Crystal  Space group  Case  Theory  Remark  Result  lab value
hafnium(IV) silicate  Cmmm  -  LDA  -  hole mass (harmonic mean over directions) 1.582 m_e  -
BaCa3O4  C2/m  -2.25% biaxial strain in the (010) plane, other dimensions held  PBEsol  -  mean distance to the nearest neighbour 2.344 Å; shortest distance from Ba to its first shell of neighbours 2.568 Å; longest distance from Ba to its first shell of neighbours 2.613 Å  -
RuNbO4  Cmmm  -2.4% biaxial strain in the (001) plane  MACE-MPA-0 (machine-learned potential)  -  energy relative to the unstrained cell 10.44 meV/atom; mean in-plane stress, positive in tension -6.174 GPa  -
ScGaO3  I4/mcm  -  SevenNet-l3i5 (machine-learned potential)  without LO-TO splitting  highest zone-center phonon frequency 818 cm-1  -
NaMgGa8  C2/m  -  LDA  doubtful  density of states within about 0.2 eV of the Fermi level 0.255 states/eV per atom  -
Ni3GeSi2  Pm  +1% uniaxial strain along [001]  PBEsol  -  theoretical band gap 0.0 eV  -
NaLiTa2O6  Cmmm  -  SevenNet-0 (machine-learned potential)  -  bulk modulus 139 GPa  -
Y2ScInN4  Pmmm  +2.25% shear strain between [100] and [010]  PBE  -  lowest optical phonon at the zone centre (negative if imaginary) 43.53 cm⁻¹  -
ordered In0.5Ga0.5P  P3m1  -0.8% biaxial strain in the (0001) plane  MACE-MPA-0 (machine-learned potential)  without LO-TO splitting  highest zone-center phonon frequency 340 cm-1  unstrained In0.5Ga0.5P (alloy, F-43m): highest zone-centre phonon 372 cm⁻¹ (infrared transmission)
ordered In0.75Ga0.25Se  P3m1  +3.6% shear strain between [1-100] and [0001]  PBE+D3(BJ)  -  theoretical smallest direct gap 0.305 eV  -
ordered PbS0.5Se0.5  P4/mmm  at 1 GPa  HSEsol  -  theoretical band gap 0.6 eV  PbS0.5Se0.5 (alloy, Fm-3m) at ambient pressure: band gap 0.33 eV (300 K)
In6TeSSe4  -  free-standing 2D crystal, +1.6% uniaxial strain in its plane, at right angles to a shortest lattice vector  HSE06@PBE  -  theoretical smallest direct gap 2.053 eV  -
SnPtSe4  P-3m1  -  LDA  -  theoretical band gap 0.0 eV  -
TaTiSi2  Pmmm  -  PET-OMat-S (machine-learned potential)  without LO-TO splitting  highest zone-center phonon frequency 389 cm-1  -
AlB5P6  Pm  -  HSEsol  -  theoretical smallest direct gap 1.222 eV  -
Ge2Al2Se5  P-3m1  -  PET-MAD-S 1.6 (machine-learned potential)  doubtful: it includes the strain energy of another functional's geometry  formation energy -0.6 eV/atom  -
Tl3GeF7  P4/mbm  -  PBE0@PBE  -  theoretical smallest direct gap 5.479 eV  -
ordered Fe2As0.5P0.5  P4mm  -  revPBE  doubtful: it includes the strain energy of another functional's geometry  formation energy -0.1 eV/atom  -
Nb2V2AlB3  P63/mmc  -  PBE  -  largest spin moment on one atom 0.000 μB  -
InB3N3P  Pmm2  -  r²SCAN+D3(BJ)  -  theoretical smallest direct gap 0.463 eV  -
zinc germanium dinitride  P3m1  -  PBEsol  doubtful  shortest distance from N to its first shell of neighbours 1.781 Å  -
Ta3AlC2 MAX phase  -  -  PBEsol  -  density of states within about 0.4 eV of the Fermi level 0.196 states/eV per atom  -
Fe5Co2Ni3  P2/m  -2% uniaxial strain along [010]  PBE  -  net magnetic moment 1.7 μB/atom  -
tungsten mononitride  P63/mmc  -  PET-OMat-S (machine-learned potential)  -  lowest optical phonon at the zone centre (negative if imaginary) 105.7 cm⁻¹  -